Calculated properties

| Compound | Space group | System | Theory | Remark | Result | expt. |
|---|---|---|---|---|---|---|
| CuLaPdZn | R3m | - | RPA@r2SCAN | - | ΔEf -0.48 eV per atom | - |
| CaPdGa | P21/c | - | HISS | - | average DOS within approximately ±0.4 eV of the Fermi level 0.286 states/eV per atom | - |
| Mn₄Nb₅Rh | P4/mmm | - | PET-OMat-S (machine-learned potential) | without LO-TO splitting | ω_max(Γ) 280 1/cm | - |
| MnPt₃ | P6₃/mmc | cell parameters taken from MnFe₃ | PBEsol | - | average nearest-neighbor distance ⟨dNN⟩ 2.379 Å; average distance from the Pt site to its 12 nearest neighbors 2.423 Å | - |
| AuLaSe₂ | Pnnm | cell parameters taken from LaAuS₂ | HSE06 | - | calculated minimum direct band gap 2.141 eV | - |
| Cu₅F₄H | R3̄m | - | PET-MAD-S 1.6 (machine-learned potential) | - | ΔEf -0.82 eV per atom | - |
| tetragonal CuO₂Sr | - | under uniaxial strain of -0.75% in the [001] direction | r2SCAN | - | lattice parameter along the a axis 3.910 Å; c 3.423 Å; mass per unit volume 5.813 g/cm^3; average nearest-neighbor distance ⟨dNN⟩ 2.116 Å; smallest first-neighbour distance of oxygen 1.955 Å; first-shell O bond distance (max.) 1.955 Å | unstrained CuO2Sr (Cmcm): density = 5.32 g/cm³ (single crystal, X-ray density); unstrained CuO2Sr (P4/mmm): a = 3.926, c = 3.432 Å (powder) |
| HfCo4Ge3 | I4/mmm | - | PBEsol | - | mass per unit volume 10.50 g/cm^3; average nearest-neighbor distance ⟨dNN⟩ 2.476 Å; lattice parameter along the a axis 3.984 Å; c 12.60 Å; average distance from the Hf site to its 14 nearest neighbors 2.766 Å | - |
| Ag₂GeS₂Te | Imm2 | shear strain of +4.5% between the [001] and [100] directions | PET-MAD-S 1.6 (machine-learned potential) | - | E_strain 2.739 meV/atom; σ_shear 0.705 GPa | - |
| CrTa₇ | I4/mmm | - | PBEsol | - | average DOS within approximately ±0.2 eV of the Fermi level 1.229 states/eV per atom; shear modulus (VRH average) 64.49 GPa; VRH-averaged elastic modulus E 175.5 GPa; single-crystal elastic constant C11 294.3 GPa; single-crystal elastic constant C12 173.8 GPa; single-crystal elastic constant C13 164.6 GPa | - |
| Rh4CoSi2 | R-3m | spins up-up-down | r2SCAN | - | largest on-site spin moment 1.933 μB | - |
| O₄PtSi₂ | P2₁/c | under uniaxial strain of -1% in the [100] direction | r2SCAN+rVV10 | - | average electron effective mass 0.66 m₀ | - |
| FeRu₄Zr | F4̄3m | - | PBEsol | - | net magnetization 0.71 μB/atom | - |
| AsInSeZn | R3m | - | HSE06 | - | calculated energy gap 1.04 eV | - |
| Al₂SSeTe | Cm | cell parameters taken from Ga₂SSeTe | GW (G0W0 from HSE06) | - | calculated minimum direct band gap 2.857 eV | - |
| Cs₃O₄Rh | I4/mmm | - | vdW-DF2 | doubtful: it includes the strain energy of another functional's geometry | ΔEf -1.40 eV per atom | - |
| CoPt₅ | P4/mmm | - | MACE-MPA-0 (machine-learned potential) | - | single-crystal elastic constant C44 78.09 GPa; Poisson's ratio (Voigt–Reuss–Hill average) 0.371; longitudinal sound velocity vl (polycrystalline) 4.297 km/s; speed of sound (shear waves, polycrystal) 1.946 km/s; elastic-constant Debye temperature TD 264.7 K | - |
| BiCl₆MgRb | P312 | pressurized to 3 GPa | LDA | - | V/N 25.8 Å³ per atom | - |
| Pt₂Se₇TeV₂ | P3m1 | NM calculation | HSE06+D3(BJ) | - | average DOS within approximately ±0.4 eV of the Fermi level 0.345 states/eV per atom | - |
| Pd₈W | I4/mmm | - | GFN1-xTB (tight binding) | - | single-crystal elastic constant C44 58.29 GPa; Poisson's ratio (Voigt–Reuss–Hill average) 0.364; longitudinal sound velocity vl (polycrystalline) 4.234 km/s; speed of sound (shear waves, polycrystal) 1.956 km/s; elastic-constant Debye temperature TD 261.7 K | - |
| C₅Si₂Ti₂V | P3m1 | - | HSE06 | - | ΔEf -0.11 eV per atom | - |
| C₂H₁₈CdN₂O₁₂S₂ | P1̄ | (001) in-plane biaxial strain of +1.6% | rVV10 | doubtful: the cell isn't fully relaxed | V/N 9.3 Å³ per atom | unstrained C2H18CdN2O12S2 (P-1): volume = 9.09 Å³/atom (293 K, diffraction) |
| Ag₂CrCu₂Te₄ | C2/m | - | PBEsol | - | V/N 21.1 Å³ per atom | - |
| Mn₄Pt₃ | R3 | pressurized to 10 GPa | HSE06 | not the ground state; doubtful | V/N 14.8 Å³ per atom | - |